In experiments on bulk HfO2 (monoclinic, P21/c), the smallest direct gap is 5.61 eV (powder, 300 K, diffuse reflectance). Within HSE06, a (110) slab of monoclinic HfO₂ [P2₁/c] (10.8 Å thick layer) is found to have a computed minimum direct band gap of 5.281 eV.

Within HSE06, tetragonal CaSnS₂ [P4/nmm] is found to have a computed minimum direct band gap of 0.860 eV.

A (112̄0) slab of trigonal Y₂ScN₃ [P3̄m1] (8.4 Å thick layer) was studied in HSEsol, where its computed minimum direct band gap equals 1.019 eV.

The (11-20) surface of NaIBr2 [P63/mmc] (4.6 Å film) was studied in r2SCAN, where its computed minimum direct band gap equals 2.251 eV.